First-principles data

Task: estimate the LDA result for Zr2FeIn (P4/mmm).
Answer: magnetic moment 0.13 μB per atom

Task: estimate the PET-MAD-S 1.6 (machine-learned potential) result for Al5P2As3 (C2).
Answer: bulk modulus 72 GPa

Q: What does sX-LDA give for LiAuH2(10-10) surface (R-3m) (9.1 Å film)?
A: The calculated band gap is 0.95 eV.

Task: estimate the PBEsol result for a (100) film of La2IrGe (about 11 Å thick (on the ordered crystal's own axes), with Y for the outermost La).
Answer: density of states within about 0.2 eV of the Fermi level 0.967 states/eV per atom

Task: estimate the PBEsol result for CdO (cadmium oxide) (Pm-3n).
Answer: volume 20.0 Å³ per atom
As measured, CdO (Fm-3m) has a volume of 12.94 Å³/atom (diffraction).

Task: estimate the HSE06 result for Ga2Al3Sb5(100) surface (I-4m2) (6.5 Å film).
Answer: surface energy 0.62 J/m²

Q: What does r2SCAN give for HgSe (mercury selenide) (Cmc21)?
A: The bulk modulus is 50 GPa.
Measurements on HgSe (zinc blende, F-43m) find a bulk modulus of 51.6 GPa (high-pressure elastic constant measurement).

Q: What does r2SCAN give for a (11-20) slab of Hf2InC (hafnium indium carbide) (R3m) (6.6 Å film)?
A: The density of states within about 0.2 eV of the Fermi level is 0.719 states/eV per atom.

Q: What does HISS give for a Mo(Ta) center in TaZnAl2 (P4/mmm) (1 in 8)?
A: The density of states within about 0.4 eV of the Fermi level is 0.324 states/eV per atom.

Q: What does B3LYP give for a Si(Hf)^{0} center (site 3 of 4) in HfSiC2 (P3m1) (48-atom cell)?
A: The calculated widest gap near the Fermi level is 2.115 eV and the calculated gap between filled and empty levels is 2.115 eV.

Task: estimate the r2SCAN result for TaNbW6 (Imm2).
Answer: density of states within about 0.2 eV of the Fermi level 0.339 states/eV per atom

Q: What does r2SCAN+rVV10 give for a sheet of PdNb2S2Se4 (C2/m) (1 layer)?
A: The mean distance to the nearest neighbour is 2.459 Å, the height between the outermost atoms is 3.534 Å, the lattice constant a is 3.345 Å and the lattice constant b is 18.77 Å.

Q: What does r2SCAN give for a Zr(Ta) center in TaVAl6 (P4/mmm) (1 in 4)?
A: The density of states within about 0.4 eV of the Fermi level is 0.238 states/eV per atom.

Q: What does PBEsol+D3(BJ) give for 3R-Lu2CCl2?
A: The hole mass (harmonic mean over directions) is 0.889 m_e.

Q: What does MACE-MPA-0 (machine-learned potential) give for Nb6CuP2 (P-62m)?
A: The elastic constant C44 is 85.31 GPa, the Poisson's ratio (Hill average) is 0.356, the longitudinal speed of sound in a polycrystal is 6.026 km/s, the transverse speed of sound in a polycrystal is 2.852 km/s and the elastic Debye temperature is 380.6 K.

Q: What does PBEsol give for a V(P)^{0} center (3-fold site) in Ca3Cu2Zn2P4 (P-3m1) (33-atom cell, from the pure elements)?
A: The formation energy is 4.18 eV.

Q: What does HISS give for Y3Ta6ON11 (Cm) (far pair) (remark: doubtful: it includes the strain energy of another functional's geometry)?
A: The interaction energy of the pair (negative for attraction) is 1.373 eV.

Q: What does HSE06+D3(BJ) give for NbSn2Se6 (C2/m)?
A: The density of states within about 0.4 eV of the Fermi level is 0.172 states/eV per atom.

Task: estimate the r2SCAN+rVV10 result for Mo3S4Te2 (Cm).
Answer: formation energy -0.78 eV per atom

Task: estimate the PBEsol result for an In(Pd) center in Co3Pd2 (P63/mmc) (25% In).
Answer: density of states within about 0.4 eV of the Fermi level 1.028 states/eV per atom, spin polarisation near the Fermi level -64.33 %, net spin moment of the cell 11.24 μB and largest spin moment on one atom 1.945 μB

Task: estimate the HSE06+D3(BJ) result for an O(F) center (site 5 of 6) in AuAs2F12 (P-1) (1 in 24).
Answer: density of states within about 0.4 eV of the Fermi level 0.093 states/eV per atom

Q: What does SevenNet-l3i5 (machine-learned potential) give for Ta2Nb4Al7 (R-3m)?
A: The shear modulus (Hill average) is 59.19 GPa, the Young's modulus (Hill average) is 157.9 GPa, the elastic constant C11 is 246.9 GPa, the elastic constant C12 is 125.5 GPa, the elastic constant C13 is 101.8 GPa and the elastic constant C33 is 274.3 GPa.

Q: What does HISS give for TiIrSi (Pnma) (remark: doubtful: the average over energy may be far from the value at the Fermi level itself, and can even change the other way)?
A: The density of states within about 0.4 eV of the Fermi level is 0.475 states/eV per atom.

Q: What does PBEsol give for In3Te2SeS (P-1)?
A: The volume is 26.7 Å³ per atom.

Task: estimate the PBEsol result for Ta2RuSi2 (C2/m).
Answer: density of states within about 0.4 eV of the Fermi level 0.465 states/eV per atom

Task: estimate the LDA result for Sn3Si5C6Ge2 (P1).
Answer: density of states within about 0.4 eV of the Fermi level 0.144 states/eV per atom

Task: estimate the rev-vdW-DF2 result for BaAs3(010) surface (P21/c) (3.9 Å film) (remark: doubtful: it includes the strain energy of another functional's geometry).
Answer: surface energy 0.58 J/m²

Q: What does r2SCAN give for ZrTa2WC4 (I-4m2)?
A: The lattice constant a is 4.494 Å, the lattice constant c is 8.954 Å, the density is 12.58 g/cm³, the mean distance to the nearest neighbour is 2.222 Å and the shortest distance between two atoms is 2.205 Å.

Task: estimate the LDA result for a sheet of Pt5Se9Te (Cm) (1 layer) (remark: doubtful).
Answer: ionization energy 5.62 eV

Task: estimate the HISS+SOC result for a sheet of HfTeHI (R3m) (1 layer).
Answer: calculated smallest direct gap 2.584 eV and hole mass (harmonic mean over directions) 0.523 m_e

Task: estimate the WC result for ScZrF6 (Fm-3m).
Answer: density of states within about 0.4 eV of the Fermi level 0.578 states/eV per atom

Q: What does MS-PBEl give for the (100) surface of Pt2Sn (I4/mmm) (9.8 Å film)?
A: The work function is 4.76 eV.